At the r2SCAN level, Mo2CoB2 (Immm, #71) shows a lattice constant a of 3.1543 angstrom, a b-axis lattice constant of 4.5376 angstrom and a cell length c of 7.0783 angstrom. As measured, it has a = 3.166, b = 4.568, c = 7.091 Å (powder XRD, on the paper's own axes).